Computed values

Calculations on the (010) surface of orthorhombic In2Mg2Ca3 (Immm, no. 71) (10.0 Å film) with mBEEF (remark: doubtful: it includes the strain energy of another functional's geometry) yield a surface energy σ of 0.79 J m-2.
Calculations on the (100) surface of orthorhombic Ga5N2P3 (Imm2, no. 44) (5.4 Å film) with HSEsol yield a theoretical E_g^dir of 1.783 eV.
Calculations on tetragonal TaZr2Si2 (P4/mbm, no. 127) with LDA (remark: doubtful: the average over energy may be far from the value at the Fermi level itself, and can even change the other way) yield a near-Fermi-level density of states (DOS, window half-width ≈ 0.4 eV) of 0.483 states/eV per atom.
Calculations on stannite-type AZTS with PBE0 yield a theoretical largest spacing between adjacent energy levels near the Fermi level of 2.093 eV and a theoretical electronic gap between occupied and empty levels of 2.093 eV.
Calculations on a sulfur dopant on an oxygen site (1-fold site) in a sheet of zirconium tungstate (ZrW2O8) (1 in 24) with r²SCAN (remark: doubtful) yield a CBM depth below vacuum of 5.23 eV.
With r²SCAN, we obtain for the (010) surface of CdZn4S2Te3 (Cm) (6.2 Å film) a VBM depth below vacuum of 5.75 eV.
In the lab, PtTi (Pm-3m) shows a volume of 16.26 Å³/atom (diffraction). With PBEsol, we obtain for orthorhombic PtTi (Pnma, no. 62) an atomic volume of 15.2 A^3/atom.
Calculations on Cl substituting for F (site 5 of 6) in AuAs2F12 (P-1) (1 in 24) with OFR2 yield a near-Fermi-level density of states (DOS, window half-width ≈ 0.4 eV) of 0.168 states/eV per atom.